Calculated properties

According to PBEsol, trigonal IrCu2Al3 intermetallic (space group P-3m1) has a resistivity times mean free path, ρλ (in the basal plane) of 10.75 10⁻¹⁶ Ω m², a resistivity times mean free path, ρλ (along c) of 14.37 10⁻¹⁶ Ω m², a Poisson's ratio (Hill average) of 0.333, a longitudinal speed of sound in a polycrystal of 5.442 km/s, a transverse speed of sound in a polycrystal of 2.724 km/s and an elastic Debye temperature of 386.0 K. At the MACE-MPA-0 (machine-learned potential) level, orthorhombic PtRh2Zn intermetallic (space group Cmmm) shows a lowest optical phonon at the zone centre (negative if imaginary) of 69.18 cm⁻¹. At the PBEsol+SOC level, LiMn3S4F2 (space group P-3m1) (-2% uniaxial strain along [11-20]) shows a density of states within about 0.2 eV of the Fermi level of 0.378 states/eV per atom, a largest spin moment on one atom of 4.140 μB and a largest orbital moment on one atom, in size of 0.002 μB. At the N12 level, orthorhombic indium sulfide InS (space group Pnnm) (under biaxial strain of -1% in the (100) plane) shows a volume of 24.7 Å³ per atom. Experiment gives unstrained InS (Pnnm) a volume of 23.29 Å³/atom (diffraction). According to r2SCAN, rhombohedral AlB3As4 (space group R3m) (external pressure of 10 GPa) has a lowest optical phonon at the zone centre (negative if imaginary) of 68.37 cm⁻¹. At the PET-OMat-S (machine-learned potential) level, rhombohedral Ga2Al5As5Bi2 (space group R3m) shows an elastic constant C44 of 25.95 GPa, a Poisson's ratio (Hill average) of 0.273, a longitudinal speed of sound in a polycrystal of 4.383 km/s, a transverse speed of sound in a polycrystal of 2.449 km/s and an elastic Debye temperature of 273.7 K. At the PBEsol level, orthorhombic copper oxide Cu2O3 (space group Fdd2) shows a bulk modulus of 110 GPa. According to r2SCAN, hexagonal NbZn2 intermetallic (space group P6/mmm) has a density of states within about 0.2 eV of the Fermi level of 0.321 states/eV per atom, a mean Fermi velocity of 4.281 10⁵ m/s, a Drude plasma energy (mean over directions) of 3.372 eV, a Drude plasma energy (in the basal plane) of 2.017 eV, a Drude plasma energy (along c) of 5.096 eV and a resistivity times mean free path, ρλ (mean over directions) of 21.11 10⁻¹⁶ Ω m². According to r2SCAN, TiAl (space group P-6m2) has a density of states within about 0.2 eV of the Fermi level of 1.178 states/eV per atom and a mean Fermi velocity of 3.124 10⁵ m/s. At the HISS level, YNbO4 (space group C2/m) shows a theoretical smallest direct gap of 6.338 eV. Experiment gives YNbO4 (C2/c) a band gap of 4.1 eV. According to r2SCAN+rVV10, B19 TiAu (space group Pmma) (under biaxial strain of +1% in the (001) plane) has a mean Fermi velocity of 3.639 10⁵ m/s, a spin polarisation near the Fermi level of 11.61 %, a largest spin moment on one atom of 0.985 μB, an energy relative to the unstrained cell of 2.476 meV/atom and a mean in-plane stress, positive in tension of 2.212 GPa. Experiment gives unstrained TiAu (orthorhombic Pmma) an ordered moment of 0.15 μB (for Ti, neutron diffraction). According to vdW-DF2, 4H-ZnS (external pressure of 2.5 GPa) has a volume of 20.8 Å³ per atom. In experiments on ZnS (4-layer polytype, P63mc) at ambient pressure, the volume is 19.81 Å³/atom (diffraction).